DFT results

At the TPSS level, rhombohedral MoTi2Hf2N5 (R3m) shows a density of states within about 0.2 eV of the Fermi energy of 0.437 states/eV per atom. At the DFT-r2SCAN level, orthorhombic GaCr3B4 (Pmmm) shows a density of states within about 0.2 eV of the Fermi energy of 0.467 states/eV per atom. According to DFT-PBEsol, orthorhombic Ta2S5 (Cmmm) (at 4.5 GPa) has a density of states within about 0.2 eV of the Fermi energy of 0.538 states/eV per atom. At the DFT (LDA) level, tetragonal KSbO2S (P4mm) (+6.75% shear strain between [001] and [110]) (remark: doubtful) shows a density of states within about 0.2 eV of the Fermi energy of 0.318 states/eV per atom. At the rev-vdW-DF2 level, trigonal cobalt(II) iodide (CoI2) (P-3m1) shows a density of states within about 0.2 eV of the Fermi energy of 0.837 states/eV per atom, an average Fermi velocity of 2.427 10⁵ m/s, a spin polarization near the Fermi level of 97.16 % and a maximum local spin moment of 0.910 Bohr magnetons. At the DFT (LDA) level, rhombohedral Al3Cu3Co (R3m) (+1.2% biaxial strain in the (0001) plane) shows a density of states within about 0.2 eV of the Fermi energy of 0.519 states/eV per atom, a spin polarization near the Fermi level of -9.51 % and a maximum local spin moment of 0.459 Bohr magnetons. At the DFT-PBE level, monoclinic TaSi2CGe2 (Cm) (remark: doubtful) shows a density of states within about 0.2 eV of the Fermi energy of 0.446 states/eV per atom. According to DFT-r2SCAN, SnSi3 (R-3m) has a density of states within about 0.2 eV of the Fermi energy of 0.482 states/eV per atom and an average Fermi velocity of 8.442 10⁵ m/s. According to DFT-PBEsol, cubic VGe3 (Pm-3n) (+0.8% uniaxial strain along [111]) has a density of states within about 0.2 eV of the Fermi energy of 0.578 states/eV per atom, a spin polarization near the Fermi level of -37.07 %, a maximum local spin moment of 1.409 Bohr magnetons, an energy relative to the unstrained structure of 0.000 meV/atom and a uniaxial tensile stress (negative in compression) of -0.022 GPa. At the WC level, ErSb (Fm-3m) (on the lattice of ErAs) (remark: doubtful: the run may have ended in a false, metastable or unconverged electronic or spin state) shows a density of states within about 0.2 eV of the Fermi energy of 8.370 states/eV per atom, an average Fermi velocity of 0.393 10⁵ m/s and a spin polarization near the Fermi level of -95.23 %. According to DFT-PBE, rock-salt tantalum carbide (at 7.5 GPa) has a density of states within about 0.2 eV of the Fermi energy of 0.313 states/eV per atom, an average Fermi velocity of 9.649 10⁵ m/s, an orientationally averaged unscreened plasma frequency of 8.316 eV and a product of resistivity and electron mean free path, averaged over directions of 6.945 10⁻¹⁶ Ω m². When TaC (Fm-3m) at ambient pressure is measured, the plasma energy is 7.9 eV (fit to optical phase data). According to DFT-r2SCAN, B11 AgZr (-1% biaxial strain in the (100) plane) has a density of states within about 0.2 eV of the Fermi energy of 0.540 states/eV per atom, an average Fermi velocity of 5.001 10⁵ m/s, an energy relative to the unstrained structure of 1.839 meV/atom and an avg. in-plane stress (+ = tension) of -1.466 GPa. At the DFT-PBE level, monoclinic Al4Cu (C2/m) (at 10 GPa) shows a density of states within about 0.2 eV of the Fermi energy of 0.343 states/eV per atom. At the PBE+D3(BJ) level, rhombohedral Cu3InO2 (R-3m) shows a density of states within about 0.2 eV of the Fermi energy of 0.074 states/eV per atom. At the revPBE level, NbRu (P4/mmm) shows a density of states within about 0.2 eV of the Fermi energy of 1.236 states/eV per atom and an average Fermi velocity of 4.387 10⁵ m/s. According to DFT-PBE, simple cubic antimony (remark: doubtful) has a density of states within about 0.2 eV of the Fermi energy of 0.477 states/eV per atom. According to DFT-PBEsol, Ti2CN (R-3m) (at 5 GPa) has a density of states within about 0.2 eV of the Fermi energy of 0.316 states/eV per atom and an average Fermi velocity of 6.237 10⁵ m/s. According to rVV10, Sn3SiC2 (P3m1) (+2.4% biaxial strain in the (0001) plane, other dimensions held) has a density of states within about 0.2 eV of the Fermi energy of 0.311 states/eV per atom, an energy relative to the unstrained structure of 13.41 meV/atom and an avg. in-plane stress (+ = tension) of 4.237 GPa. According to DFT-PBE, monoclinic Ni2RuPtSi4 (Pm) (+0.8% biaxial strain in the (001) plane) has a density of states within about 0.2 eV of the Fermi energy of 0.311 states/eV per atom, an energy relative to the unstrained structure of 1.492 meV/atom and an avg. in-plane stress (+ = tension) of 2.207 GPa. At the r2SCAN+rVV10 level, Sn4C3Ge (P3m1) (-0.75% uniaxial strain along [0001]) shows a density of states within about 0.2 eV of the Fermi energy of 0.182 states/eV per atom. At the revPBE level, Au3NiSn4 (P-3m1) shows a density of states within about 0.2 eV of the Fermi energy of 0.391 states/eV per atom. At the DFT-PBEsol level, tetragonal Pd2LaSi2 (I4/mmm) (+1.5% biaxial strain in the (001) plane) shows a density of states within about 0.2 eV of the Fermi energy of 0.488 states/eV per atom. According to DFT-r2SCAN, tetragonal MoTiN (I-4m2) (+1.6% biaxial strain in the (001) plane, other dimensions held) has a density of states within about 0.2 eV of the Fermi energy of 0.530 states/eV per atom, an energy relative to the unstrained structure of 11.04 meV/atom and an avg. in-plane stress (+ = tension) of 8.945 GPa. At the WC level, CdGeNSb (P3m1) (on the lattice of CdTiNSb) (remark: doubtful) shows a density of states within about 0.2 eV of the Fermi energy of 0.061 states/eV per atom. According to DFT-PBEsol, a sheet of Pt3Se4Te2 has a density of states within about 0.2 eV of the Fermi energy of 0.278 states/eV per atom. According to DFT-PBEsol, WSi (P-6m2) has a density of states within about 0.2 eV of the Fermi energy of 0.322 states/eV per atom and an average Fermi velocity of 4.864 10⁵ m/s. According to DFT-PBEsol, In4PAsSb2 (R3m) (+2% biaxial strain in the (0001) plane) (remark: doubtful) has a density of states within about 0.2 eV of the Fermi energy of 0.052 states/eV per atom. According to BLYP, rock-salt scandium monosulfide (Fm-3m) (-0.75% biaxial strain in the (110) plane) has a density of states within about 0.2 eV of the Fermi energy of 0.597 states/eV per atom, an average Fermi velocity of 6.529 10⁵ m/s, an energy relative to the unstrained structure of 1.016 meV/atom and an avg. in-plane stress (+ = tension) of -1.263 GPa. At the DFT-PBEsol level, orthorhombic Sn2CuAu (Imm2) (-1% uniaxial strain along [010]) shows a density of states within about 0.2 eV of the Fermi energy of 0.307 states/eV per atom, an energy relative to the unstrained structure of 0.965 meV/atom and a uniaxial tensile stress (negative in compression) of -1.432 GPa. At the DFT (LDA) level, tetragonal InAgTi2 (P4mm) (-1% uniaxial strain along [100]) shows a density of states within about 0.2 eV of the Fermi energy of 0.965 states/eV per atom, an average Fermi velocity of 2.688 10⁵ m/s, an energy relative to the unstrained structure of -1.055 meV/atom and a uniaxial tensile stress (negative in compression) of 1.553 GPa. According to DFT (LDA), trigonal SnGe (P3m1) (remark: doubtful) has a density of states within about 0.2 eV of the Fermi energy of 0.151 states/eV per atom. According to DFT-PBEsol, a sheet of vanadium diselenide (VSe2) (remark: doubtful) has a density of states within about 0.2 eV of the Fermi energy of 0.740 states/eV per atom, a spin polarization near the Fermi level of -10.24 % and a maximum local spin moment of 0.222 Bohr magnetons.